DFT results

ZrTiCu2 in P4mm, +1% biaxial strain in the (001) plane | MACE-MPA-0 (machine-learned potential) | volume: 16 Å³ per atom
Ba2BiNbO6 in P4/mmm | DFT (PBE) | volume: 16 Å³ per atom
Pb4S2SeTe in Cmmm | AM05 | volume: 29 Å³ per atom
HfZrMoN3 in #156, +2.4% biaxial strain in the (0001) plane | DFT (PBE) | volume: 12 Å³ per atom
beta-InSe in P63/mmc, +0.8% biaxial strain in the (0001) plane | PBE+D3(BJ) | volume: 30 Å³ per atom
ordered Sn0.5Ge0.5Sb2Te4 in #166, at 1.5 GPa | rev-vdW-DF2 | volume: 31 Å³ per atom
Ru2Co2PtAl5 in #99, -1.2% uniaxial strain along [001] | DFT (PBE) | volume: 13 Å³ per atom
InGa3N4 in P3m1, -0.5% biaxial strain in the (0001) plane | DFT (PBEsol) | volume: 12 Å³ per atom
GeSi2N4 in #6, +1.5% uniaxial strain along [100] | SevenNet-0+D3(BJ) (machine-learned potential) | volume: 11 Å³ per atom
ordered Cd0.5Zn0.5O in #8, -4.5% biaxial strain in the (001) plane | r2SCAN meta-GGA | volume: 13 Å³ per atom
Al3PAs2 in #44 | DFT-LDA | volume: 22 Å³ per atom
InGaAlSb3 in #156, +0.75% uniaxial strain along [1-100] | r2SCAN meta-GGA | volume: 31 Å³ per atom
PbPd3Se4 in #47 | DFT (PBE) | volume: 26 Å³ per atom
ordered ThSbTe0.5Se0.5 in #11, at 3 GPa | PET-OMat-S (machine-learned potential) | volume: 27 Å³ per atom
BAl7N8 in #6 | PET-OMat-S (machine-learned potential) | volume: 10 Å³ per atom
ScLuAl2S6 in P21/c | SevenNet-0 (machine-learned potential) | volume: 20 Å³ per atom
Ta in #229 | r2SCAN meta-GGA | volume: 18 Å³ per atom; vs lab value: volume = 18.01 Å³/atom (diffraction)
TaMo3SeTe7 in #156 | DFT-LDA | volume: 24 Å³ per atom
HgSc2S4 in #82, at 2 GPa | SevenNet-0 (machine-learned potential) | volume: 26 Å³ per atom
W3NbS2Se6 in P3m1 | PBE+D3(BJ) | volume: 19 Å³ per atom
ScRh6C2Se2 in #6 | BLYP | volume: 16 Å³ per atom
MgZn3S2Se2 in P3m1 | PET-OMAD-S (machine-learned potential) | volume: 22 Å³ per atom
Mn2SiTeO7 in Cm, -1.6% biaxial strain in the (001) plane | PET-OMat-S (machine-learned potential) | volume: 12 Å³ per atom
Co4Ni3Cu in Pmmm, -3% uniaxial strain along [010] | PET-OMat-S (machine-learned potential) | volume: 11 Å³ per atom